CH10AlFN2O6P2 (Cmcm): theory against experiment

Volume
- calculated, r2SCAN+rVV10: 9.32 Å³/atom
- lab: 9.48 Å³/atom (153 K, diffraction)